Computed values

ordered Mg0.75Cd0.25S in Pmn2_1, #31 by TASK => theoretical Eg,dir^TASK − Eg,fund^TASK 0.00 eV
LiSiON in Pca21 by r2SCAN with the gap of HSE06, with independent particles => maximum principal index of refraction at λ = 532 nm 1.81
OsScHo in Pnma, #62 by anisotropic Eliashberg theory in r2SCAN => anisotropic Eliashberg Tc (r2SCAN) 0.0 K
Ta2Sr2O7 in C2/m, #12 by DFT (r2SCAN) => volume per atom 17.8 Å^3/atom [experiment: Ta2Sr2O7 (Cmc21): volume 13.84 Å³/atom (diffraction)]
Pd6Se in Pnma, #62 by DFT (r2SCAN) => width of the spectral range with hyperbolic behavior 0.00 eV, chroma 1, lightness index L* 80, CIE a* 0.00, CIELAB b* 1, minimum ħω_p over polarizations 1.89 eV
Ir7Fe in Fm-3m, #225 by DFT (r2SCAN) => compression modulus 345 GPa
AlN by a calculation of effective masses (r2SCAN on HSE06's structure, without spin-orbit coupling) => avg. mh* 0.995 m0, smallest principal effective mass of holes 0.41 m0, hole effective mass in the heaviest direction 3.62 m0, DOS effective mass md* for holes 1.74 m0, splitting between the top two valence bands at the VBM 0.25 eV, smallest energy separation to the next band among states near the valence band maximum 0.15 eV
pyrochlore Lu2Ge2O7 in Fd-3m by r2SCAN+U => modulus of elasticity in shear 131 GPa, Young's modulus 329 GPa